Simulation summary

## intermetallic Sc$_2$Co (I4/mcm)
AM05 results
site-resolved spin magnetic moment of Sc: 0.00 Bohr magnetons
site-resolved spin magnetic moment of Co: 0.00 Bohr magnetons

## Ni3Sn-type Sc$_3$In
PBE0 results
site-resolved spin magnetic moment of Sc: 0.36 Bohr magnetons
experiment: ordered moment = 0.045 μB (for Sc, zero-field magnetization extrapolated to T = 0)

## intermetallic Sc$_2$Al (P6$_3$/mmc)
RPBE results
site-resolved spin magnetic moment of Sc: 0.00 Bohr magnetons

## cubic Laves phase ScCo$_2$
AM05 results
site-resolved spin magnetic moment of Sc: 0.00 Bohr magnetons
site-resolved spin magnetic moment of Co: 0.00 Bohr magnetons